{"formula": "3R-molybdenum(IV) selenide", "sg": "R3m, No. 160", "case": "+2% [0001] uniaxial strain, lateral dimensions fixed", "xc": "HSE06+D3", "computed smallest direct gap [eV]": 2.042, "harmonic mean of the directional hole effective masses [m0]": 0.938, "expt.": "MoSe2 (phase not stated): hole mass = 0.67 m_e (monolayer, spin-resolved, lighter of two spin-split valence bands); unstrained MoSe2 (P63/mmc): smallest direct gap = 1.47 eV (single crystal, optical absorption)"}
{"formula": "Ag2In2S3Te", "sg": "C2", "xc": "DFT-HSE06", "computed smallest direct gap [eV]": 1.359, "harmonic mean of the directional hole effective masses [m0]": 0.364}
{"formula": "Cu2C2N2TeSe", "sg": "P3m1, No. 156", "xc": "MS2", "computed smallest direct gap [eV]": 1.283}
{"formula": "Ag2ZnSnS3Te", "sg": "Cm, No. 8", "case": "strained +3% in shear between [100] and [010]", "xc": "DFT-HSE06", "computed smallest direct gap [eV]": 0.960, "strain energy E_s [meV per atom]": 0.739, "shearing stress (τ) [GPa]": 0.272}
{"formula": "PbHfS3", "sg": "R3c", "xc": "B1WC", "computed smallest direct gap [eV]": 2.232}
{"formula": "Sr3Mg2Ag2Sb4", "sg": "P-3m1, No. 164", "xc": "DFT-HSE06", "computed smallest direct gap [eV]": 1.253}
{"formula": "SrSc2HfO6", "sg": "P4/mmm", "xc": "DFT (LDA)", "computed smallest direct gap [eV]": 1.664}
{"formula": "CH3Cl3Sn", "sg": "Pnma, No. 62", "case": "P = 1 GPa", "xc": "r2SCAN0", "computed smallest direct gap [eV]": 6.249}
{"formula": "In4PAsSb2", "sg": "Aem2, No. 39", "case": "P = 0.5 GPa", "xc": "r2SCANh", "computed smallest direct gap [eV]": 0.544}
{"formula": "Bi2OS2", "sg": "P21/c, No. 14", "xc": "DFT-HSE06", "computed smallest direct gap [eV]": 2.298, "expt.": "Bi2OS2 (P4/nmm): optical gap = 0.99 eV (from a Tauc plot that assumes a direct transition, at an unstated temperature, by diffuse reflectance, on a powder)"}
{"formula": "C2H2N2Se", "sg": "Pnma, No. 62", "xc": "rVV10", "computed smallest direct gap [eV]": 1.411}
{"formula": "Li2MoS4", "sg": "Fd-3m, No. 227", "xc": "DFT-HSE06", "computed smallest direct gap [eV]": 1.618, "harmonic mean of the directional hole effective masses [m0]": 0.630}